Simulation summary

monoclinic Ba2GeSi3O10 (P2_1, No. 4)
functional: r2SCAN
bulk modulus: 55 GPa

orthorhombic ZrCoP (Pnma, No. 62)
functional: r2SCAN+rVV10
bulk modulus: 210 GPa

β′-LiNiPO4
functional: r2SCAN+U
bulk modulus: 134 GPa
measured: LiNiPO4 (Pnma): bulk modulus 94 GPa (powder, synchrotron XRD in a diamond anvil cell to 39.7 GPa)

ErBiCl6 (Amm2)
functional: r2SCAN+rVV10
bulk modulus: 31 GPa

LaBi3Te6 (P21/m)
functional: r2SCAN+rVV10
bulk modulus: 33 GPa

FeV2O6 (C2/c)
functional: r2SCAN+U
bulk modulus: 63 GPa

rhombohedral MgMnF6 (R-3, No. 148)
functional: r2SCAN+rVV10
bulk modulus: 40 GPa

tetragonal AgCu2SbS4 (I-42m, No. 121)
functional: r2SCAN+rVV10
bulk modulus: 73 GPa

CaZnSiO4·H2O (Cc)
functional: r2SCAN
bulk modulus: 97 GPa

tetragonal MgHg2ZnS4 (I-4, No. 82)
functional: r2SCAN+rVV10
bulk modulus: 66 GPa

Au2HgIn2Sn (R3m)
functional: r2SCAN
bulk modulus: 67 GPa

monoclinic NbAs2 (C2/m, No. 12)
functional: r2SCAN
bulk modulus: 135 GPa

monoclinic Li3Co3Ge6O16 (P2_1, No. 4)
functional: r2SCAN+U
bulk modulus: 151 GPa

MgPd6Ga (Cmmm)
functional: r2SCAN
bulk modulus: 155 GPa

Ag2Ga2TeS3 (C2)
functional: r2SCAN+rVV10
bulk modulus: 60 GPa

tetragonal V8N (P4_2/mnm, No. 136)
functional: r2SCAN
bulk modulus: 214 GPa